ZrN in P63/mmc | DFT-PBE | bulk modulus 242 GPa; vs expt.: ZrN (Fm-3m): bulk modulus = 248 GPa
ordered Cd₀.₂₅Zn₀.₇₅O in Amm2 | DFT-PBEsol | bulk modulus 119 GPa
KTlBr₂ in P-3m1 | DFT (r2SCAN) | bulk modulus 18 GPa
MgBr₂ in R-3m | PBE+D3(BJ) | bulk modulus 20 GPa